First-principles data

At the rev-vdW-DF2 level, Pt2GaBi intermetallic (Pmmn, no. 59) (-3% biaxial strain in the (001) plane, other dimensions held) shows a density of states within about 0.2 eV of the Fermi energy of 0.393 states/eV per atom, a strain-induced change in total energy of 37.48 meV atom⁻¹ and a mean in-plane normal stress in the tension-positive convention of -10.37 GPa.
At the MS2 level, B2 PdCu (Pm-3m) (remark: doubtful) shows a density of states within about 0.2 eV of the Fermi energy of 0.695 states/eV per atom.
According to LAK, Ag7In3 intermetallic (P3m1, no. 156) (+1.6% uniaxial strain along [0001]) has a density of states within about 0.2 eV of the Fermi energy of 0.317 states/eV per atom.
According to DFT (PBEsol), MgBi (P-6m2) (-1% biaxial strain in the (0001) plane) has a density of states within about 0.2 eV of the Fermi energy of 0.522 states/eV per atom, an average Fermi velocity of 10.31 10⁵ m/s, a strain-induced change in total energy of 0.910 meV atom⁻¹ and a mean in-plane normal stress in the tension-positive convention of -0.462 GPa.
According to DFT (PBE), CGe3 (P-4m2, no. 115) has a density of states within about 0.2 eV of the Fermi energy of 0.116 states/eV per atom, a VRH shear modulus G of 62.58 GPa, a VRH-averaged elastic modulus E of 153.1 GPa, a C11 of 168.0 GPa, a C12 of 48.37 GPa and a C13 of 56.84 GPa.
According to LDA+U, VTeF2 (P4/mmm) (remark: not the ground state) has a density of states within about 0.2 eV of the Fermi energy of 0.344 states/eV per atom, an average Fermi velocity of 5.009 10⁵ m/s, a spin polarization around the Fermi energy of -1.91 % and a maximum spin magnetic moment on a single atom of 1.860 μ_B.
According to DFT (PBE), hexagonal MnSb (-2% biaxial strain in the (0001) plane) has a density of states within about 0.2 eV of the Fermi energy of 0.640 states/eV per atom, a spin polarization around the Fermi energy of -16.07 %, a maximum spin magnetic moment on a single atom of 3.132 μ_B, a strain-induced change in total energy of 6.138 meV atom⁻¹ and a mean in-plane normal stress in the tension-positive convention of -2.354 GPa. Measurements on unstrained MnSb (P63/mmc) find an ordered moment of 3.3 μB (powder, for Mn, 293 K, form factor extrapolated to H = 0, neutron diffraction).
According to LDA (VWN), CrB-type SiSr has a density of states within about 0.2 eV of the Fermi energy of 0.393 states/eV per atom.
At the revPBE level, ScNi2 intermetallic (Fd-3m, no. 227) shows a density of states within about 0.2 eV of the Fermi energy of 0.773 states/eV per atom.
According to DFT-LDA, B2 AlRu (Pm-3m, no. 221) has a density of states within about 0.2 eV of the Fermi energy of 0.752 states/eV per atom, an average Fermi velocity of 5.828 10⁵ m/s, a VRH shear modulus G of 119.9 GPa, a VRH-averaged elastic modulus E of 306.9 GPa, a C11 of 359.4 GPa and a C12 of 168.5 GPa. In the lab, it shows a shear modulus of 106 GPa (polycrystal, experimental column of Table 8) and a Young's modulus of 271 GPa (polycrystal, experimental column of Table 8).
At the DFT (PBE) level, GeNi4Si3 (Pm, no. 6) (+1.5% shear strain between [100] and [001]) shows a density of states within about 0.2 eV of the Fermi energy of 0.300 states/eV per atom, a strain-induced change in total energy of 1.110 meV atom⁻¹ and a stress in shear of 1.867 GPa.
According to PBE+rVV10L, Nb has a density of states within about 0.2 eV of the Fermi energy of 1.555 states/eV per atom and an average Fermi velocity of 5.489 10⁵ m/s.
At the r2SCAN meta-GGA level, iridium vanadium ruthenium oxide (IrV2RuO6) (R3, no. 146) shows a density of states within about 0.2 eV of the Fermi energy of 0.502 states/eV per atom, a spin polarization around the Fermi energy of 100 % and a maximum spin magnetic moment on a single atom of 1.713 μ_B.
At the DFT (PBEsol) level, strontium copper gallium phosphide (SrCuGaP2) (I-4m2, no. 119) (on the lattice of BaCuGaP2) (remark: doubtful) shows a density of states within about 0.2 eV of the Fermi energy of 0.068 states/eV per atom.
At the DFT (PBE) level, CPTiW (P-6m2, no. 187) shows a density of states within about 0.2 eV of the Fermi energy of 0.417 states/eV per atom.
According to DFT (PBE), Zr2NbN3 (P-3m1) (+1.2% biaxial strain in the (11-20) plane) has a density of states within about 0.2 eV of the Fermi energy of 0.380 states/eV per atom, a strain-induced change in total energy of 4.893 meV atom⁻¹ and a mean in-plane normal stress in the tension-positive convention of 5.793 GPa.